| Compound | Space group | System | experimental value | Method | Result |
|---|---|---|---|---|---|
| B4CO4 | Cc | - | - | r2SCAN | net magnetization 0.00 μB/atom |
| LiVO(PO4) | P1 | - | - | r2SCAN+U+rVV10 | formation energy from the elements -2.56 eV per atom |
| RhMgLi4O6 | C2, monoclinic | - | - | r2SCAN | formation energy from the elements -1.82 eV per atom |
| TlRa2PaO6 | R-3 | - | - | r2SCAN | formation energy from the elements -2.81 eV per atom |
| LuO(OH) | Pnma | - | - | PBEsol | volume per atom 10.2 Å³ per atom |
| iron thiogallate | I-42m, tetragonal | - | - | r2SCAN+rVV10 | largest atomic magnetic moment 3.24 μ_B; μ0M 0.00 T; energy by which FM order is favored over the best competing order -17 meV per magnetic atom |
| PtLiKTe2 | P21/m, monoclinic | - | - | r2SCAN+rVV10 | formation energy from the elements -0.83 eV per atom |
| platinum monohydride | P63/mmc, hexagonal | - | - | r2SCAN | volume per atom 9.0 Å³ per atom |
| ordered K0.5Li0.5FeO2 | P6322, hexagonal | - | - | r2SCAN | formation energy from the elements -1.84 eV per atom |
| Pt3CaGe2 | P6/mmm, hexagonal | - | - | r2SCAN | volume per atom 18.1 Å³ per atom |
| MgZr2H6 | P-3m1 | - | - | PBE | calculated band gap 0.00 eV |
| Os2ThSi2 | I4/mmm, tetragonal | - | - | r2SCAN+rVV10 | crystal density 12.85 g/cm3; E_coh 7.47 eV per atom; density of states at the Fermi energy 0.495 per eV per atom |
| CoRbO2 | Cmcm, orthorhombic | - | - | r2SCAN+rVV10 | G 17 GPa; modulus of elasticity 45 GPa |
| beta-NaFeO2-type lithium gallium diselenide | - | - | band gap 3.34 eV (single crystal, 298 K) | HSE06 | calculated band gap 3.21 eV |
| Tl2Ba | P63/mmc, hexagonal | compare: elements | - | BEEF-vdW | formation energy calculated with the BEEF-vdW functional -0.358 eV per atom; BEEF-vdW ensemble spread in E_form 0.139 eV per atom |
| AuTb2Ge6 | Cm, monoclinic | - | - | r2SCAN | formation energy from the elements -0.43 eV per atom |
| GaCr | Fd-3m, cubic | - | GaCr (R-3m): volume 13.78 Å³/atom (diffraction) | HSE06+D3 | volume per atom 14.7 Å³ per atom |
| CrFe2Cl6 | Pnnm, orthorhombic | - | - | r2SCAN+U | volume per atom 21.8 Å³ per atom |
| CoAgF3 | R-3c, rhombohedral | start: HSE06 | - | spin-polarised G₀W₀@HSE06 (with PBE+U's spin-orbit coupling added) | QP band gap Eg (G0W0/HSE06, with SOC) 4.51 eV; conduction band edge spin splitting (HSE06+G0W0 with SOC) 0.00 eV; separation between the CBM and the lowest empty d state in spin-orbit-corrected one-shot GW starting from HSE06 3.05 eV |
| Cr2TlO4 | Fd-3m, cubic | - | - | r2SCAN+U | volume per atom 12.3 Å³ per atom |
| ZnTh2 | I4/mcm, tetragonal | - | - | r2SCAN | formation energy from the elements -0.17 eV per atom |
| vacancy-ordered double perovskite rubidium hexachlorotitanate(IV) | Fm-3m, cubic | - | - | r2SCAN+rVV10 | calculated band gap 2.41 eV |
| V2ReO6 | P42/mnm | - | - | r2SCAN | largest atomic magnetic moment 1.28 μ_B; μ0M 0.63 T; absolute DOS spin polarization at EF 100 %; energy by which FM order is favored over the best competing order 17.4 meV per magnetic atom |
| CrO2 | I-42d | - | - | HSE06 | calculated Eg (direct) 1.14 eV |
| ditellurium chloride | Cm, monoclinic | - | Te2Cl (Pnma): density 5.08 g/cm³ (single crystal, X-ray density, X-ray diffraction) | r2SCAN+rVV10 | crystal density 5.13 g/cm3; E_coh 2.44 eV per atom |
| BaLiSb | P-6m2, hexagonal | - | BaLiSb (P63/mmc): volume 31.22 Å³/atom (293 K, diffraction) | HSEsol | volume per atom 30.9 Å³ per atom |
| ordered Ga0.6Al0.4As | I-4m2, tetragonal | - | - | r2SCAN | crystal density 4.64 g/cm3; formation energy ΔEcp relative to the most competing phases 1 meV per atom; E_coh 3.53 eV per atom |
| Al2ZnCr | I4/mmm, tetragonal | - | - | r2SCAN | net magnetization 0.00 μB/atom |
| Pd2Cu3O5 | P42/m, tetragonal | - | - | r2SCAN | volume per atom 11.4 Å³ per atom |
| Cu4S3 | R-3m | - | - | r2SCAN | net magnetization 0.00 μB/atom |
| MgLi2SiSe4 | I-4, tetragonal | - | - | HSE06 | calculated Eg (direct) 3.90 eV; crystal density 3.32 g/cm3 |
| Hf4C3Br2 | R-3m, rhombohedral | - | - | r2SCAN+rVV10 | volume per atom 16.2 Å³ per atom |